{"formula": "PdCoSe2", "sg": "R-3m", "case": "+2.4% biaxial strain in the (0001) plane", "xc": "DFT-PBE", "volume [Å³ per atom]": 19.3}
{"formula": "Br2 I1 K3", "sg": "P3̄m1, No. 164", "xc": "DFT-PBE", "elastic constant C13 [GPa]": 9.22, "elastic constant C33 [GPa]": 18.63, "elastic constant C44 [GPa]": 9.32}
{"formula": "Sb₂Te₃ (diantimony tritelluride)", "sg": "R3̄m, No. 166", "xc": "DFT (LDA)", "volume [Å³ per atom]": 31.4, "observed": "volume 31.24 Å³/atom (diffraction)"}
{"formula": "Zn3CdS3Se", "sg": "Amm2", "xc": "DFT-PBE", "calculated smallest direct gap [eV]": 1.012}
{"formula": "Ge1 N8 Si5", "sg": "Pm, No. 6", "case": "under uniaxial strain of +1% in the [010] direction", "xc": "GFN1-xTB (tight binding)", "energy relative to the unstrained cell [meV/atom]": 1.110, "uniaxial stress, positive in tension [GPa]": 3.068}
{"formula": "Co1 Ge1 Ni1 Si1", "sg": "Pmm2, No. 25", "case": "under uniaxial strain of +2.4% in the [001] direction", "xc": "WC", "density of states within about 0.2 eV of the Fermi level [states/eV per atom]": 0.520, "mean Fermi velocity [10⁵ m/s]": 3.131}
{"formula": "BiTaO₄ (bismuth orthotantalate)", "sg": "I4₁/amd, No. 141", "case": "under uniaxial strain of -2% in the [001] direction", "xc": "DFT-PBEsol", "volume [Å³ per atom]": 15.5, "observed": "unstrained BiTaO4 (Pnna): volume 13.72 Å³/atom (diffraction)"}
{"formula": "Hf1 Pb3 S9 Sn2", "sg": "Cmmm, No. 65", "xc": "PET-MAD-S 1.6 (machine-learned potential)", "formation energy [eV per atom]": -0.58}
{"formula": "Cd6S3Se2Te", "sg": "P31m", "xc": "Stillinger-Weber (force field)", "remark": "without LO-TO splitting", "highest zone-center phonon frequency [cm⁻¹]": 358}
{"formula": "Pb2 S1 Se1", "case": "two-dimensional crystal, in-plane strain: +0.5%, biaxial", "xc": "DFT-PBE", "remark": "doubtful", "mean electron effective mass [electron masses]": 0.16}
{"formula": "BP", "sg": "P-6m2", "case": "+2% biaxial strain in the (0001) plane", "xc": "GFN1-xTB (tight binding)", "hole mass (harmonic mean over directions) [m_e]": 0.330, "energy relative to the unstrained cell [meV/atom]": 20.98, "mean in-plane stress, positive in tension [GPa]": 10.06}
{"formula": "3R-WS2", "sg": "R3m", "case": "+1% uniaxial strain along [0001]", "xc": "DFT (LDA)", "hole mass (harmonic mean over directions) [m_e]": 0.667, "energy relative to the unstrained cell [meV/atom]": 0.210, "uniaxial stress, positive in tension [GPa]": 0.383, "observed": "WS2 (single layer, P63/mmc): hole mass 0.39 m_e (monolayer, film, 300 K, parabolic fit of ARPES bands)"}
{"formula": "Cr1 N2 Ti1", "sg": "P4/mmm, No. 123", "case": "under uniaxial strain of -3% in the [001] direction", "xc": "DFT-PBE", "lattice constant a [Å]": 2.991, "lattice constant c [Å]": 4.057, "density [g/cm³]": 5.851, "mean distance to the nearest neighbour [Å]": 2.028, "shortest distance from Cr to its first shell of neighbours [Å]": 2.028, "longest distance from Cr to its first shell of neighbours [Å]": 2.115}
{"formula": "In1 N3 Sc1 Y1", "sg": "Cm, No. 8", "xc": "DFT-PBEsol", "hole mass (harmonic mean over directions) [m_e]": 0.447}
{"formula": "Ag3 K1 Se2", "sg": "C2/m, No. 12", "case": "+3% biaxial strain parallel to (010)", "xc": "B3LYP", "calculated smallest direct gap [eV]": 1.105}
{"formula": "Al2 C4 Nb3 Ti3", "sg": "P3m1, No. 156", "case": "+1.5% biaxial strain parallel to (0001)", "xc": "DFT-PBEsol", "lattice constant a [Å]": 3.122, "lattice constant c [Å]": 18.45, "density [g/cm³]": 5.590, "mean distance to the nearest neighbour [Å]": 2.261, "shortest distance from Nb to its first shell of neighbours [Å]": 2.143, "longest distance from Nb to its first shell of neighbours [Å]": 2.150}